We ran HSE06 on the Mg₄AgCu(100) surface (I422, no. 97) (9.7 Å thick layer) and found that its work function is 3.50 eV.
When Mg₂Cd₄Hg₂AsTe₇ (P1, no. 1) (well-separated dopants) is calculated with SCAN+rVV10 (remark: doubtful: it includes the strain energy of another functional's geometry), the pair interaction energy E_int (negative values indicate attraction) is -0.034 eV.
We ran HSE06 on Sc₆TeO₁₂ (R3̄, no. 148) and found that its enthalpy of formation is -3.22 eV/atom.
When the (111) surface of YbPt3 (Pm-3m) (9.3 Å film) is calculated with HSE06, the electronic DOS in a window of about ±0.2 eV centered on the Fermi energy is 1.173 states/eV per atom.
We ran optB86b-vdW on a neutral Ni antisite on the Ag site in Ni₂AgAl₃ (P3m1, no. 156) (supercell size: 24 atoms, reference: pure elements) (remark: doubtful: it includes the strain energy of another functional's geometry) and found that its defect formation enthalpy ΔHf is -0.24 eV.
We ran LDA on NbVP (P31m, no. 157) and found that its electronic DOS in a window of about ±0.4 eV centered on the Fermi energy is 0.641 states/eV per atom.
We ran N12 on a Hf atom occupying a Ca lattice site in Ca₃InO (Pm3̄m, no. 221) (1-in-21 replacement) (remark: doubtful: it includes the strain energy of another functional's geometry) and found that its substitution energy is 0.36 eV.
When a Pb atom occupying a Ni lattice site in nickel monoxide (R3̄m, no. 166) (1-in-14 replacement) is calculated with DD-r2SCANH, the calculated maximum gap around the Fermi energy is 1.980 eV, the calculated HOMO-LUMO gap is 1.980 eV, the total magnetic moment per cell is 2 μB and the maximum atom-resolved spin moment is 1.635 μB. Experiment gives undoped NiO (R-3m) a band gap of 4.0 eV (powder, O K-edge x-ray emission and absorption).
We ran r²SCAN on Sn substituting for Hf in HfTa2N (P4/nmm) (1 in 8) and found that its electronic DOS in a window of about ±0.4 eV centered on the Fermi energy is 0.649 states/eV per atom.
When a Pb atom occupying an Ag lattice site (site 2 of 4) in AgAl (Fmm2, no. 42) (1-in-12 replacement) is calculated with PBEsol (remark: doubtful: it relaxed to a cell whose proportions differ from the given one's by over 8%), the substitution energy is 1.27 eV.
We ran PET-MAD-S 1.6 (machine-learned potential) on a Cd atom occupying an Al lattice site (next to 6 Al and 8 Ru) in Ru₃PtAl₄ (Pmmm, no. 47) (1-in-16 replacement) and found that its substitution energy is 2.88 eV.
We ran MS-PBEl on the (110) surface of PdSn (Pnma) (9.9 Å film) (remark: doubtful) and found that its electronic DOS in a window of about ±0.2 eV centered on the Fermi energy is 0.349 states/eV per atom.
We ran r2SCAN+SOC on a neutral Al vacancy (site 3 of 6) in PtNiCu₂Al₆ (P3m1, no. 156) (cell size N_atoms = 30) and found that its electronic DOS in a window of about ±0.4 eV centered on the Fermi energy is 0.218 states/eV per atom.
We ran HSE06 on Zn3SeTe2 (Pmm2) and found that its calculated maximum gap around the Fermi energy is 1.895 eV and its calculated HOMO-LUMO gap is 1.895 eV.
We ran PBEsol on Sc2SeS (P63/mmc) and found that its incompressibility is 102 GPa.
When a Co atom occupying a Ru lattice site in MnRuNiAl (F4̄3m, no. 216) (1-in-8 replacement) is calculated with r²SCAN, the cell parameter a is 5.858 Å, the mean dopant–neighbour distance over the 8 closest atoms is 2.497 Å and the ΔV/V (per-atom volumes) is -0.858 %.
We ran PBEsol on the (110) surface of Sc5Sb4S (I4/mmm) (5.7 Å film) and found that its electronic DOS in a window of about ±0.2 eV centered on the Fermi energy is 0.401 states/eV per atom.
When a neutral In vacancy in Mg2InN (R-3m) (28-atom cell, from the pure elements) is calculated with SCAN (remark: doubtful: it includes the strain energy of another functional's geometry), the defect formation enthalpy ΔHf is 0.63 eV.
We ran HSE06 on the RbLaSe₂(112̄0) surface (R3̄m, no. 166) (8.8 Å thick layer) and found that its ionization energy is 4.90 eV.
We ran LDA on the (11-20) surface of ScAuSi (P-6m2) (4.2 Å film) (remark: doubtful: it includes the strain energy of another functional's geometry) and found that its surface formation energy is 1.80 J/m².
When an Ir atom occupying a Nb lattice site in a sheet of PdNb₂Te₆ (1-in-6 replacement) is calculated with r²SCAN, the electronic DOS in a window of about ±0.4 eV centered on the Fermi energy is 0.278 states/eV per atom.
We ran r2SCAN+rVV10 on a neutral Sb vacancy (3-fold site) in a sheet of antimony(III) sulfide (cell size N_atoms = 30) (remark: doubtful) and found that its ionization energy is 5.79 eV.
We ran PBEsol on ZrTi₅Fe₄Cu₂ (I4/mmm, no. 139) and found that its power reflection coefficient at 589 nm is 54.10 %, its index of refraction at 589 nm is 3.705, its extinction coefficient k at 589 nm is 3.186, its index of refraction at 193 nm is 0.851 and its extinction coefficient k at 193 nm is 2.400.
When CaMg₂CdTeSe₃ (Immm, no. 71) is calculated with PET-MAD-S 1.6 (machine-learned potential), the enthalpy of formation is -1.30 eV/atom.